DFT results

## Sc2InAlN4 in C2/m, +1.6% uniaxial strain along [100]
GGA-PBE results
unit-cell edge length a: 10.52 angstrom
b-axis lattice constant: 3.177 angstrom
cell length c: 5.508 angstrom
crystallographic density D_x: 5.291 g cm⁻³
average distance from each atom to its closest neighbor: 2.175 angstrom
minimum distance from In to its nearest neighbors: 2.259 angstrom

## rhombohedral Sc2O3 in R-3c
GGA-PBEsol results
remark: without LO-TO splitting
ω_max(Γ): 638 cm^-1
experimental value: Sc2O3 (Ia-3): highest zone-centre phonon 669 cm⁻¹ (powder, Raman)

## monoclinic Cs4LiAgV2O8 in Cm
MACE-MPA-0 (machine-learned potential) results
volume per atom: 21.2 Å³/atom

## YSc2In3N6 in P3m1, -1% biaxial strain in the (0001) plane
PET-MAD-S 1.6 (machine-learned potential) results
volume per atom: 12.3 Å³/atom

## tetragonal LaSi2TaO8 in I-4m2
GGA-PBEsol results
unit-cell edge length a: 6.864 angstrom
cell length c: 5.987 angstrom
crystallographic density D_x: 5.934 g cm⁻³
average distance from each atom to its closest neighbor: 1.744 angstrom

## GeSb2S4 in R3m
HSEsol results
theoretical minimum vertical band gap: 0.331 eV

## tetragonal Cu2CaSiTe4 in I-42m
GGA-PBE results
effective mass of electrons: 0.54 m_0

## monoclinic ZrO2, under biaxial strain of +0.75% in the (001) plane
GGA-PBE results
unit-cell edge length a: 5.230 angstrom
b-axis lattice constant: 5.285 angstrom
cell length c: 5.348 angstrom
crystallographic density D_x: 5.622 g cm⁻³
average distance from each atom to its closest neighbor: 2.107 angstrom
minimum distance from Zr to its nearest neighbors: 2.073 angstrom
experimental value: ZrO2 (P21/c): a = 5.151, b = 5.212, c = 5.317 Å (high-resolution neutron powder diffraction, on the paper's own axes); unstrained ZrO2 (baddeleyite, P21/c): density 5.826 g/cm³

## monoclinic La2Cl3Br3 in Pm
rSCAN results
theoretical minimum vertical band gap: 3.947 eV

## monoclinic W2V2SeTe7 in Pm
rev-vdW-DF2 results
crystallographic density D_x: 8.254 g cm⁻³
average distance from each atom to its closest neighbor: 2.667 angstrom
unit-cell edge length a: 6.340 angstrom
b-axis lattice constant: 3.463 angstrom
cell length c: 13.22 angstrom
lattice parameter β (conventional cell): 92.03 degrees

## monoclinic Ge3SiO8 in C2, under biaxial strain of +0.8% in the (010) plane
GGA-PBE results
theoretical bandgap: 3.61 eV

## monoclinic Si3C2 in Cm
GGA-PBE results
minimum distance from Si to its nearest neighbors: 1.848 angstrom
longest center-to-vertex distance in the Si coordination polyhedron: 2.392 angstrom

## trigonal WMoS3Se in P3m1
DFT-LDA results
volume per atom: 17.7 Å³/atom

## hexagonal Y2In in P63/mmc
GGA-PBEsol results
volume per atom: 27.1 Å³/atom
experimental value: volume 28.26 Å³/atom (diffraction)

## monoclinic MgZn4O5 in C2/m, under biaxial strain of -1% in the (001) plane
r2SCAN+D4 results
remark: doubtful
m_h* (harmonic average over directions): 0.882 m_0

## MoCrS4 in P-6m2, +1.2% biaxial strain in the (0001) plane
SevenNet-0+D3(BJ) (machine-learned potential) results
volume per atom: 16.5 Å³/atom